With r²SCAN+D4, we obtain for cubic SrF2 (Fm-3m, no. 225) a G (polycrystalline average) of 35.8 GPa, a polycrystalline Young's modulus E of 92.8 GPa, an isotropic transverse contraction ratio of 0.295, an elastic stiffness c11 of 129 GPa, an elastic stiffness c12 of 48.8 GPa and an elastic stiffness c13 of 48.8 GPa. Experimentally, it has a shear modulus of 34.6 GPa (fluorite, 300 K, Hill average of single-crystal constants, ultrasonic pulse), a Young's modulus of 89 GPa, a Poisson's ratio of 0.29 (cubic, polycrystal, 293 K), a C11 of 124 GPa and a C12 of 42.98 GPa (300 K, ultrasonic pulse-echo).